DFT results

DFT (PBEsol) gives neodymium oxychloride (Cmme) (using the NdOBr cell parameters) (remark: doubtful: the gap is so narrow that the bands may be inverted) an electron band mass of 6.07 m₀.
SevenNet-0 (machine-learned potential) predicts that O5Sn2Te (C2/c) has a mean atomic volume of 15 Å³ per atom.
PBE+U gives Cs2RbCo3F9 (cesium rubidium cobalt fluoride) (P63/mmc) a lattice parameter along the a axis of 6.134 Å and a lattice constant c of 14.79 Å.
DFT-LDA gives AgAlSSe (R3m) (remark: without LO-TO splitting) a maximum zone-center phonon frequency (no LO-TO splitting) of 521 1/cm.
HSEsol gives ordered MnSe0.5Te0.5 (Cm) a maximum atom-resolved spin moment of 4.378 μB.
DFT (PBE) predicts that TaZrTi2Si4 (tantalum zirconium titanium silicide) (Pmmm) (remark: doubtful: it includes the strain energy of another functional's geometry) has a heat of formation of -0.4 eV atom⁻¹.
MS2 gives an atomically thin sheet of GeSSe an electron band mass of 0.27 m₀.
rev-vdW-DF2 gives GeAs2CTe5 (P3m1) a lattice parameter along the a axis of 3.994 Å, a lattice constant c of 16.29 Å, a ρ of 6.435 g/cc and an average nearest-neighbor distance ⟨dNN⟩ of 2.754 Å.
HSE06@PBE predicts that t-zirconium dioxide (uniaxial strain ε = +1.6% along [100]) has a calculated band-gap energy of 6.0 eV. Experiment gives unstrained ZrO2 (tetragonal, P42/nmc) a band gap of 5.8 eV.
DFT (PBEsol) gives WTiO4 (tungsten titanium oxide) (Cmmm) (uniaxial strain ε = +3% along [010]) a density of states within about 0.2 eV of the Fermi energy of 0.580 states/eV per atom, an E_strain of 11.69 meV/atom and a uniaxial normal stress (compression negative) of 11.75 GPa.
r2SCAN meta-GGA gives Mo4MnFeB4 (molybdenum manganese iron boride) (P4/m) a density of states within about 0.2 eV of the Fermi energy of 0.381 states/eV per atom, a spin polarization near the Fermi level of -8.42 % and a maximum atom-resolved spin moment of 2.469 μB.
DFT (PBEsol) predicts that Ge2PdPt3Si2 (Pm) (at a pressure of 8 GPa) has a density of states within about 0.2 eV of the Fermi energy of 0.247 states/eV per atom.
MACE-MPA-0 (machine-learned potential) gives HfZr2Ni3Al3 intermetallic (Amm2) (biaxial ε∥ = +2.25%, (001) plane) a mean atomic volume of 16 Å³ per atom.
DFT (PBEsol) predicts that AsMoSi (P4/nmm) has a heat of formation of -0.3 eV atom⁻¹.
DFT (PBE) gives Mo2Co (Fm-3m) (at 2.5 GPa) (remark: not the ground state; doubtful) a total magnetic moment per atom of 0.1 μ_B/atom.
DFT (PBEsol) gives ilmenite zinc metastannate (biaxial ε∥ = +1.5%, (0001) plane) a lattice parameter along the a axis of 5.395 Å, a lattice constant c of 13.85 Å, a ρ of 6.624 g/cc, an average nearest-neighbor distance ⟨dNN⟩ of 2.046 Å, a shortest bond length from Sn to its first coordination sphere of 2.064 Å and a longest Sn bond length in the first coordination shell of 2.136 Å. In the lab, unstrained ZnSnO3 (ilmenite, R-3) shows a = 5.284, c = 14.091 Å (powder X-ray diffraction).
MACE-MPA-0 (machine-learned potential) predicts that ordered Mo0.75W0.25Si2 (Immm) has a bulk modulus K of 262 GPa.
DFT (PBE) predicts that NbWO4 (niobium tungsten oxide) (Cmmm) (biaxial ε∥ = +1.6%, (001) plane) (remark: doubtful) has an E_strain of 9.114 meV/atom.
PET-OMAD-S+D3(BJ) (machine-learned potential) gives ZrPtS4 (P-1) a bulk modulus K of 46 GPa.
r2SCAN meta-GGA gives Mg3ZnTe4 (Cmmm) (-1.5% uniaxial strain along [001]) a longest Te bond length in the first coordination shell of 3.155 Å and a mean strain normal to the load axis of 0.267 %.
DFT (PBE) predicts that thallium monotelluride (I4/mcm) (biaxial ε∥ = +2%, (100) plane) has a mean atomic volume of 35 Å³ per atom. In the lab, unstrained TlTe (I4/mcm) shows a volume of 32.37 Å³/atom (diffraction).
DFT (PBE) gives BaSrAs (I4/mmm) a density of states within about 0.2 eV of the Fermi energy of 0.445 states/eV per atom.
r2SCAN meta-GGA gives rubidium nickel chloride (P63/mmc) (ε = +2% along [0001], all other strain components zero) an average nearest-neighbor distance ⟨dNN⟩ of 2.626 Å, a shortest bond length from Ni to its first coordination sphere of 2.410 Å and a longest Ni bond length in the first coordination shell of 2.410 Å.
DFT (PBEsol) gives Na2FeCdAs2 (sodium iron cadmium arsenide) (P-4m2) (ferromagnetic (110) planes stacked antiferromagnetically) (remark: doubtful) a density of states within about 0.4 eV of the Fermi energy of 0.601 states/eV per atom.
PET-MAD-S 1.6 (machine-learned potential) gives Hg2Mg3S4Se (R3m) a heat of formation of -1.1 eV atom⁻¹.
DFT (PBE) gives Li3SI (R3) a mean atomic volume of 21 Å³ per atom.
SevenNet-0 (machine-learned potential) predicts that Ge3Si2Sn (Imm2) (uniaxial strain ε = -0.5% along [001]) has a lowest optical phonon frequency at Γ (imaginary shown as negative) of 66.33 1/cm.
DFT-LDA predicts that Fe4Co3Pd (Im-3m) (+2.4% shear strain between [001] and [110]) has an average nearest-neighbor distance ⟨dNN⟩ of 2.418 Å, a shortest bond length from Pd to its first coordination sphere of 2.418 Å and a longest Pd bond length in the first coordination shell of 2.473 Å.
GFN1-xTB (tight binding) predicts that Ga4Al3P7 (gallium aluminum phosphide) (R3m) (biaxial ε∥ = -1%, (0001) plane) has a mean atomic volume of 22 Å³ per atom.
GW (G₀W₀@LDA) predicts that 3C-SiC (F-43m) has a calculated band-gap energy of 2.3 eV. When it is measured, the band gap is 2.4 eV (beta).
DFT (PBE) gives Cl2CoH4O2 (Immm) a maximum atom-resolved spin moment of 2.438 μB. Experimentally, Cl2CoH4O2 (C2/m) has an ordered moment of 3.3 μB (for Co, roughly, in a ferrimagnetic phase that a magnetic field induces, by neutron diffraction, on a single crystal).
DFT-LDA gives ordered CdSe0.5Te0.5 (R-3m) a density of states within about 0.2 eV of the Fermi energy of 0.338 states/eV per atom and a mean Fermi velocity ⟨vF⟩ of 4.832 10⁵ m/s.